According to TPSS, hexagonal lanthanum sesquioxide (space group #164) has a ΔHf of -3.47 eV atom⁻¹. Experiment gives it a formation enthalpy of -1790 kJ/mol (A-type hexagonal, 298 K).

At the DFT-PBEsol level, the (110) surface of CuSi2N3 (space group #36) (4.7-Å-thick slab) shows a surface energy σ of 1.57 J/m^2.

At the PBE+D3(BJ) level, an isolated sheet of TaNbSe2Te2 (space group #8) (1-layer) shows a ΔHf of -0.47 eV atom⁻¹.

According to optB88-vdW, neutral Va_Ta (site 2 of 2) in Ta3NbS8 (space group #12) (pure-element reservoirs, 24-atom supercell) (remark: doubtful: it includes the strain energy of another functional's geometry) has a ΔEf of 4.63 eV.

At the DFT-PBE level, WC-type MoN (space group P-6m2) shows a volume per atom of 10.2 Å^3/atom. In the lab, MoN (P63mc) shows a volume of 10.01 Å³/atom (diffraction).

According to DFT-PBE, the (110) surface of Pb2SSe (space group P4mm) (18.4 Å film) has an electron affinity of 3.51 eV.

At the DFT-PBEsol level, the (010) surface of HfZrTiN3 (space group #44) (4.4-Å-thick slab) shows a surface energy σ of 1.62 J/m^2.

At the PBE+U level, the (100) surface of R-manganese(IV) oxide (9.0-Å-thick slab) (remark: not the ground state) shows a WF of 7.06 eV. Experiment gives MnO2 (β, P42/mnm) a work function of 5.38 eV (pyrolytic, n-type, high vacuum after heat treatment).

According to DFT (LDA), a sheet of PbSn3O4 (space group Amm2) (2 layers) has a cleavage energy Ecl of 0.51 J/m^2.

At the HSE06@PBE level, GeSiO4 (space group #113) shows a calculated largest gap near EF of 5.103 eV and a calculated ε(lowest unoccupied) − ε(highest occupied) of 5.103 eV.

At the SevenNet-0 (machine-learned potential) level, SnSi2CGe2 (space group #156) shows a VRH shear modulus G of 24.58 GPa, an E_Hill of 65.69 GPa, a stiffness matrix element C11 of 87.68 GPa, a stiffness matrix element C12 of 46.95 GPa, a stiffness matrix element C13 of 53.65 GPa and a stiffness matrix element C33 of 133.8 GPa.

According to DFT-r2SCAN, neutral Va_In (site 3 of 4) in In4O3Te3 (space group #1) (30 atoms per supercell) has an average outward displacement of the defect's nearest neighbors of 0.116 Å and a maximum host-atom displacement Δr_max of 1.341 Å.

According to DFT (LDA), an isolated sheet of BiSbSe2Te (space group #10) (1-layer) has a calculated min. direct gap of 1.127 eV. In the lab, bulk BiSbSe2Te (alloy, R-3m) shows a band gap of 0.26 eV (5 K, onset of infrared transmittance).

According to rigid-ion Morse (force field), Ti2SnGeO8 (space group Immm) has a Debye temperature ΘD from the average sound velocity of 740.2 K.

According to DFT-PBE, MgCdZn2Se2S2 (space group #8) has a calculated bandgap energy of 1.69 eV.

At the PBE+D3(BJ) level, an isolated sheet of SnGeBi4Se8 (space group #8) (2 ML) shows a cleavage energy Ecl of 0.45 J/m^2.